DFT results

cubic BP / PET-OMat-S (machine-learned potential) / formation energy per atom -0.42 eV/atom; vs experiment: formation enthalpy = -27.6 kcal/mol (cubic, 298 K)
MoWTe4 [Pmmn], two-dimensional crystal, 4 layers thick / rVV10 / electron affinity (EA) 4.00 eV
CrTiN2 [P4/mmm] / DFT (PBEsol) / net spin moment 0.60 μB per atom
Zn3BeS3Te [R3m] / DFT (PBEsol) / atomic volume 20.0 Å3/atom
AgCl, (001) film, about 11 Å thick / hybrid DFT (HSE06) / electron affinity (EA) 3.82 eV
3R-MoS2 / DFT (LDA) / atomic volume 16.8 Å3/atom; vs experiment: volume = 17.61 Å³/atom (diffraction)
TaTiGe2Si2(110) surface [F222], 6.3 Å thin film / DFT (r2SCAN) / mean density of states in a window of roughly ±0.2 eV centred on EF 0.469 states/eV per atom
α-cristobalite SiO2 [P43212], (100) surface, 5.1 Å film / DFT (PBE) / surface energy 0.62 J m-2; vs experiment: SiO2 (amorphous): mean surface energy = 0.259 J/m² (296 K, surface enthalpy, dried precipitated silica gel, heat of solution calorimetry)
ZrTaC2 [P4/mmm], under -1.6% of biaxial strain in the (001) plane / DFT (LDA) / mean density of states in a window of roughly ±0.4 eV centred on EF 0.258 states/eV per atom
RuTe2 [Pa-3] / DFT (r2SCAN) / mean density of states in a window of roughly ±0.4 eV centred on EF 0.395 states/eV per atom
SnGe2N4 [P21/m], silicon-on-germanium substitution (site 2 of 2), 1 in every 8 substituted / mBJ / calculated width of the largest electronic gap close to EF 2.572 eV / calculated E_LUMO − E_HOMO 2.572 eV
Si2CGe(100) surface [Pmn21], 10.2 Å thin film / PW91 / ionization potential (IP) 4.90 eV
GaAlLu2B8 [Amm2] / DFT (LDA) (remark: doubtful: it includes the strain energy of another functional's geometry) / energy relative to the composition-weighted average of LuAlB4 and LuGaB4 in their Cmmm forms 0.716 meV/atom
Ti2HfN3(110) surface [I4/mmm], 8.7 Å thin film / DFT (PBEsol) / average nearest-neighbor distance ⟨dNN⟩ 2.056 angstrom / film thickness t from the outermost nuclear positions 6.650 angstrom / shortest interatomic distance 1.988 angstrom
Ta2AsP(010) surface [Imm2], 3.4 Å thin film / DFT (PBEsol) / ionization potential (IP) 4.88 eV
AlGaInSb3(11-20) surface [P3m1], 6.6 Å thin film / PW91 / electron affinity (EA) 4.67 eV
PtNiCu2 [Pmm2], (110) surface, 4.2 Å film / DFT (PBE) (remark: doubtful: it includes the strain energy of another functional's geometry) / surface energy 1.79 J m-2
Ir3V [I4/mmm], copper-on-iridium substitution (site 2 of 2), 1 in every 24 substituted / DFT (PBEsol) / mean density of states in a window of roughly ±0.4 eV centred on EF 0.779 states/eV per atom
Re2Y [P63/mmc] / DFT (r2SCAN) / calculated E_gap 0.00 eV; vs experiment: band gap = 0 eV (C14, a metal, no gap)
Hg2STe(11-20) surface [R3m], 6.6 Å thin film / PET-MAD-S 1.6 (machine-learned potential) / surface energy 0.18 J m-2
InP, slab cut parallel to the (110) plane, film thickness ~13 Å / HSE06@PBE / calculated E_gap 1.58 eV
ZnCdMg2O4 [P3m1] / DFT (PBE) (remark: doubtful) / average high-frequency dielectric constant 4.232 / direction-averaged n(0) 2.057
Laves phase Bi2Cs [Fd-3m] / WC (remark: doubtful) / mean density of states in a window of roughly ±0.4 eV centred on EF 0.356 states/eV per atom
NiFe2Co3(110) surface [Pmm2], 6.0 Å thin film / DFT (PBEsol) / net spin moment 1.84 μB per atom
GeSb2S4 [R3m] / rev-vdW-DF2 / calculated E_LUMO − E_HOMO 0.200 eV / calculated width of the largest electronic gap close to EF 0.206 eV
B1 PbSe(001) surface, 18.3 Å thin film / HSE03 / ionization potential (IP) 4.59 eV
SnSiO4(010) surface [Cmmm], 12.9 Å thin film / DFT (PBEsol) / surface energy 1.23 J m-2
AlYO3 [P3m1] / DFT (PBEsol) / atomic volume 11.8 Å3/atom; vs experiment: AlYO3 (P63/mmc): volume = 12.34 Å³/atom (diffraction)
Y2Sc2AlN5 [Cm], neutral Al-on-Y antisite (site 1 of 2), 30-atom cell / DFT (r2SCAN) / average outward relaxation of the first-neighbor shell around the defect -0.101 angstrom / largest atomic shift in the host crystal 0.196 angstrom
MnTaGe4(100) surface [C2/m], 8.2 Å thin film / DFT (PBEsol) / average nearest-neighbor distance ⟨dNN⟩ 2.596 angstrom / film thickness t from the outermost nuclear positions 6.744 angstrom / shortest interatomic distance 2.533 angstrom
MoHfN2 [P-6] / PET-OMat-S (machine-learned potential) / formation energy per atom -1.05 eV/atom
CaGe2Sn3O6 [Cm] / DFT (PBEsol) / atomic volume 16.4 Å3/atom